With PBEsol, we obtain for a bismuth atom occupying a magnesium lattice site in ordered Mg0.4Cd0.2Zn0.4Te (I-4m2) (1 of 6 replaced) (remark: doubtful: it relaxed to a cell whose proportions differ from the given one's by over 8%) a net spin moment of the cell of 1 μB and a largest spin moment on one atom of 0.305 μB.
Calculations on Pd substituting for Ni in NiWO4 (P2/c) (25% Pd) with r²SCAN (remark: not the ground state) yield a net spin moment of the cell of 4 μB and a largest spin moment on one atom of 1.679 μB.
With LDA, we obtain for hedyphane (Ca2Pb3As3O12Cl) a volume of 14.5 Å³ per atom. When it is measured, the volume is 15.23 Å³/atom (diffraction).
With r²SCAN+D3(BJ)-ATM, we obtain for a nanosheet of CuSe2Cl (P2_1/c) (3L) an electron affinity of 4.93 eV.
With HSE06, we obtain for the (101) surface of LaAuO (P4/nmm) (10.6 Å slab) a calculated smallest direct gap of 0.991 eV.
Calculations on I substituting for S in In5Te2Se2S (R3m) (1 in 4) with PBEsol yield a substitution energy of 0.46 eV.
Calculations on ZrSi2C3 (Cm) with MACE-MPA-0 (machine-learned potential) yield a volume of 12.0 Å³ per atom.
Calculations on the (100) surface of Fe2PtNi (I4/mmm) (7.3 Å film) with BEEF-vdW yield a net moment of 1.72 μB per atom.
With r²SCAN, we obtain for Ca4Ag4Bi3Sb (Pm) a density of 7.083 g/cm³, a mean distance to the nearest neighbour of 3.020 Å, a lattice constant a of 7.832 Å, a lattice constant b of 4.640 Å, a lattice constant c of 8.648 Å and a β of the conventional cell of 90.21 °.
With PBEsol, we obtain for a sulfur atom occupying a phosphorus lattice site in BaV2P2 (I4/mmm) (1 of 10 replaced) a substitution energy of -0.85 eV.
With r²SCAN, we obtain for Lu substituting for La in LaPtAuAl5 (Imm2) (1 in 4) a lattice constant a of 4.110 Å, a lattice constant b of 7.356 Å, a lattice constant c of 9.862 Å, a mean distance from the doped site to its 18 nearest neighbours of 3.450 Å and a change in volume per atom of -1.465 %.
With PBEsol, we obtain for HfZrMnFe (F-43m) a density of states within about 0.4 eV of the Fermi level of 0.985 states/eV per atom, a spin polarisation near the Fermi level of -23.57 % and a largest spin moment on one atom of 0.355 μB.